Calculated properties

hcp Co in P63/mmc, +2% uniaxial strain along [1-100], other dimensions held
functional: mBEEF
remark: doubtful
mean magnitude of the group velocity on the Fermi surface: 3.604 10⁵ m/s

triclinic BaClN2Sr in P-1
functional: r2SCAN meta-GGA
near-Fermi-level density of states (DOS, window half-width ≈ 0.4 eV): 0.396 states/eV per atom
maximum zone-centre vibrational frequency of the computational cell: 1275 cm-1
energy relative to the composition-weighted average of Sr2N2Cl and Ba2N2Cl in their C2/c forms: 12.15 meV/atom

pyrite-type silicon diphosphide in Pa-3
functional: r2SCAN meta-GGA
mean atomic volume: 15.6 Å³/atom
experimental value: volume 15.28 Å³/atom (diffraction)

tetragonal EuGe3Pd in I4mm
functional: PBEsol+U+SOC
highest spin magnetic moment among all atomic sites: 6.681 μB
highest atom-resolved orbital moment mL in absolute value: 0.045 μB

KLi2Sb in Fm-3m
functional: AK13
remark: doubtful
average electron effective mass: 0.54 m₀

HfPtPd2 in I4/mmm
functional: MACE-MPA-0 (machine-learned potential)
mean atomic volume: 16.5 Å³/atom

tetragonal CdIn2SnSr in I4mm
functional: r2SCAN meta-GGA
mean atomic volume: 28.9 Å³/atom

monoclinic N2TiV in C2/m
functional: DFT (PBEsol)
near-Fermi-level density of states (DOS, window half-width ≈ 0.4 eV): 0.566 states/eV per atom
maximum zone-centre vibrational frequency of the computational cell: 617.7 cm-1

orthorhombic Ag2BaS4Si in I222
functional: HSE06 hybrid DFT
remark: doubtful
mean atomic volume: 23.3 Å³/atom

orthorhombic AgAl2Ru2Ti in Cmmm
functional: DFT (PBEsol)
EPC constant λ: 0.328
electronic mean free path at T = 300 K: 7.051 nm

monoclinic I6MgPb2 in C2/m, ε_[010] = -3%, uniaxial
functional: PET-MAD-S 1.6+D3(BJ) (machine-learned potential)
remark: without LO-TO splitting
maximum zone-center phonon frequency (no LO-TO splitting): 215 cm-1

tetragonal Al4Ti5Zn in P4/mmm
functional: HSE06 hybrid DFT
remark: doubtful: it includes the strain energy of another functional's geometry
formation enthalpy: -0.39 eV/atom